DFT results

compound; symmetry; case; theory; remark; result; expt.
ZrHfSiGe; Pm; -; GGA-PBEsol; -; "density 8.809 g/cm³; mean distance to the nearest neighbour 2.600 Å; lattice constant a 5.301 Å; lattice constant b 3.771 Å; lattice constant c 7.470 Å; β of the conventional cell 110.7 °"; -
Cd2SeSO8; Amm2; -; PBE+U; -; electron effective mass 0.42 electron masses; -
alpha-AlLiO2; R-3m; -2.4% biaxial strain in the (0001) plane; GGA-PBEsol; -; "lowest optical phonon at the zone centre (negative if imaginary) 281.9 cm⁻¹; mean electronic relative permittivity 3.081"; -
Mn2Ba3O8; R-3m; +1.5% uniaxial strain along [0001]; GGA-PBEsol; -; calculated band gap 0.98 eV; -
Sc2RuBiO6; R3; -; GGA-PBE; -; formation energy -2.15 eV per atom; -
ε-Cu3Sn; Pmmn; +2.4% biaxial strain in the (001) plane; GGA-PBEsol; -; "density of states within about 0.2 eV of the Fermi level 0.252 states/eV per atom; mean in-plane stress, positive in tension 3.165 GPa"; -
GeNiSi; F-43m; -2% biaxial strain in the (001) plane; PET-MAD-S 1.6 (machine-learned potential); -; "energy relative to the unstrained cell 7.435 meV/atom; mean in-plane stress, positive in tension -4.252 GPa"; -
HfTi2O6; I4/mmm; -; MACE-MPA-0 (machine-learned potential); -; volume 9.9 Å³ per atom; -
MoWSe4; P-6m2; -1.5% biaxial strain in the (0001) plane; DFT-LDA; -; calculated band gap 0.77 eV; Mo0.5W0.5Se2 (monolayer, P63/mmc): optical gap = 1.63 eV (monolayer, 12 K, photoluminescence)
Al2PN; P-4m2; -; GGA-PBEsol; -; density of states at the Fermi level 0.110 states/eV per atom; -
Ti3NbCo8; P-4m2; -1% uniaxial strain along [110]; GGA-PBEsol; -; "density of states within about 0.4 eV of the Fermi level 1.415 states/eV per atom; energy relative to the unstrained cell 1.073 meV/atom; uniaxial stress, positive in tension -2.692 GPa"; -
Al2W3Hf3C4; P-3m1; -; PET-OMat-S (machine-learned potential); -; bulk modulus 197 GPa; -
In2KCSb; P4mm; -; MACE-MPA-0 (machine-learned potential); -; volume 29.3 Å³ per atom; -
MnCrPSb; P3m1; -; r²SCAN; -; "density of states within about 0.2 eV of the Fermi level 0.434 states/eV per atom; mean Fermi velocity 4.508 10⁵ m/s; spin polarisation near the Fermi level -15.88 %; largest spin moment on one atom 2.966 μB"; -
SnO2; Fd-3m; at 1.5 GPa; revPBE; -; electron effective mass 0.23 electron masses; SnO2 (P42/mnm) at ambient pressure: electron mass = 0.3 m_e (density-of-states)
Bi2Pt; P-3m1; started as P-3m1; r²SCAN; doubtful: it includes the strain energy of another functional's geometry; energy relative to the Pa-3 structure 49.91 meV/atom; -
Mg2SiGeN4; Pc; +1.5% biaxial strain in the (010) plane; HSE06@PBE; -; calculated band gap 4.67 eV; -
TaSb; P63/mmc; -; GGA-PBE; without LO-TO splitting; highest zone-center phonon 166 cm⁻¹; -
PbI2; -; sheet; DFT-LDA; -; lowest optical phonon at the zone centre (negative if imaginary) 69.01 cm⁻¹; -
Zr2TiHfS8; C222; -; GFN1-xTB (tight binding); doubtful; hole mass (harmonic mean over directions) 0.701 m_e; -
NaLaTi2O6; I-42m; -; HSE; -; calculated smallest direct gap 3.625 eV; -
BiInSc2O6; Cm; -; GGA-PBEsol; -; formation energy -2.49 eV per atom; -
FeAu3; C2/m; -; DFT-LDA; -; magnetic moment 0.77 μB per atom; FeAu3 (alloy, Fm-3m): saturation moment per atom = 0.725 μB
CuRh; Cmmm; at 3 GPa; revTPSS; -; "density of states within about 0.2 eV of the Fermi level 1.235 states/eV per atom; mean Fermi velocity 3.532 10⁵ m/s"; -